| Crystal | Space group | Method | Remark | Result | observed |
|---|---|---|---|---|---|
| tetragonal LaOF | P4/nmm | r2SCAN0 | - | V/N 16 Å^3/atom | volume 16.32 Å³/atom (diffraction) |
| Ti$_3$Cu | Pm$\bar{3}$n | GGA-PBE | - | density 5.51 g/cm^3; energy relative to the most stable decomposition products 29 meV per atom; cohesive energy per atom 4.91 eV/atom; DOS(E$_F$) 1.27 per eV per atom | - |
| B2 VRu | Pm$\bar{3}$m | r²SCAN | - | highest magnetic moment on any atom 0.93 Bohr magnetons; J$_s$ 0.35 T; abs(P(E$_F$)) 70 %; E(lowest non-FM order) − E(FM) 43 meV per magnetic atom | - |
| BaCrSe$_3$ | P2$_1$ | r²SCAN | the magnetic order is undecided | highest magnetic moment on any atom 2.91 Bohr magnetons; J$_s$ 0.25 T; E(lowest non-FM order) − E(FM) 0.0 meV per magnetic atom | - |
| MnRuIrGa | F$\bar{4}$3m | r²SCAN | - | heat of formation -0.5 eV/atom | - |
| NaFeMoO$_5$ | C2/c | r²SCAN | - | heat of formation -2.0 eV/atom | - |
| Zr$_5$N$_3$ | P$\bar{6}$2m | HSE | - | calculated E$_{gap}$ 0.0 eV | - |
| PdTa$_2$Se$_6$ | C2/m | r2SCAN+rVV10 | - | density 7.79 g/cm^3; energy relative to the most stable decomposition products -14 meV per atom; cohesive energy per atom 4.93 eV/atom; DOS(E$_F$) 0.14 per eV per atom | - |
| ScNi$_3$B$_2$ | P6/mmm | r²SCAN | - | B$_0$ 219 GPa | - |
| Zr$_9$O | C2/m | GGA-PBEsol | - | V/N 21 Å^3/atom | - |
| MgCoMnF$_6$ | Cmmm | r2SCAN+U | - | density 3.90 g/cm^3; energy relative to the most stable decomposition products 8 meV per atom | - |
| Zr$_5$Te$_4$ | I4/m | r2SCAN+rVV10 | - | net magnetic moment μ 0.0 Bohr magnetons per atom | - |
| Tl$_2$PbSnF$_6$ | P1 | HSE | - | calculated direct band gap 3.81 eV | - |
| VReB | Cmcm | GGA-PBE | - | B$_0$ 310 GPa | - |
| eldfellite-type NaV(SO$_4$)$_2$ | - | r2SCAN+U | - | current spin polarization along the optimal direction 0.0 %; maximum altermagnetic spin splitting 0.00 eV; mean altermagnetic band splitting 0.000 eV | - |
| Li$_2$CO$_3$ | Cc | r²SCAN | - | density 1.87 g/cm^3; cohesive energy per atom 5.19 eV/atom | Li2CO3 (C2/c): density 2.11 g/cm³ (273 K) |
| WO$_3$ | Pnma | HSE | - | calculated direct band gap 3.57 eV | WO3 (P21/c): smallest direct gap 3.5 eV (direct optical gap, photoelectrochemical) |
| LiZn$_4$Sb$_3$ | R$\bar{3}$m | GGA-PBE | - | density 5.58 g/cm^3; energy relative to the most stable decomposition products 52 meV per atom; cohesive energy per atom 1.87 eV/atom; DOS(E$_F$) 0.16 per eV per atom | - |
| Ta$_4$WSi$_3$ | I4/mcm | r²SCAN | - | density 13.33 g/cm^3; cohesive energy per atom 7.29 eV/atom; DOS(E$_F$) 0.60 per eV per atom | - |
| CsK2Bi | P63mc | r2SCAN+rVV10 | - | net magnetic moment μ 0.0 Bohr magnetons per atom | - |
| NaGaH$_3$ | P2$_1$/c | r²SCAN | - | ΔE for H$_2$ release 0.24 eV per molecule; mass of H$_2$ liberated in step 1 per unit mass of starting material 2.37 % | - |
| tetragonal BaNi$_2$As$_2$ | I4/mmm | r2SCAN+rVV10 | - | V/N 20 Å^3/atom | - |
| FeCl$_3$ | R$\bar{3}$c | r2SCAN+U | - | heat of formation -1.0 eV/atom | FeCl3 (BiI3 type, R-3): formation enthalpy -95.46 kcal/mol, or -1.035 eV/atom (298 K) |
| Li$_5$SbO$_5$ | C2/m | r2SCANh | - | calculated direct band gap 5.21 eV; density 3.73 g/cm^3; energy relative to the most stable decomposition products -18 meV per atom | - |
| Cd$_2$AuInSe$_4$ | I$\bar{4}$ | r2SCAN+rVV10 | - | heat of formation -0.5 eV/atom | - |
| UNbO$_4$(OH)$_2$ | P2$_1$ | r2SCAN+rVV10 | the magnetic order is undecided | highest magnetic moment on any atom 0.86 Bohr magnetons; J$_s$ 0.00 T; E(lowest non-FM order) − E(FM) -0.5 meV per magnetic atom | - |
| In2TiTeO8 | P2 | r²SCAN | - | V/N 12 Å^3/atom | - |
| Mn$_4$FeRh | P4/mmm | r²SCAN | - | calculated E$_{gap}$ 0.0 eV | - |
| SrCuTeF | P4/nmm | r²SCAN | - | density 5.98 g/cm^3; energy relative to the most stable decomposition products 6 meV per atom; cohesive energy per atom 4.33 eV/atom | - |
| ordered Na$_{0.5}$Li$_{2.5}$BN$_2$ | P$\bar{1}$ | HSE | - | calculated direct band gap 4.49 eV; density 1.83 g/cm^3 | - |
| BiOF | Cc | HSE | - | calculated direct band gap 5.23 eV; density 6.16 g/cm^3; energy relative to the most stable decomposition products 126 meV per atom | BiOF (P4/nmm): band gap 3.6 eV (approximate value); BiOF (zavaritskite, P4/nmm): density 9 g/cm³ (synthetic) |
| Tl$_2$Ca$_2$O$_5$ | Cmc2$_1$ | r²SCAN | - | V/N 14 Å^3/atom | - |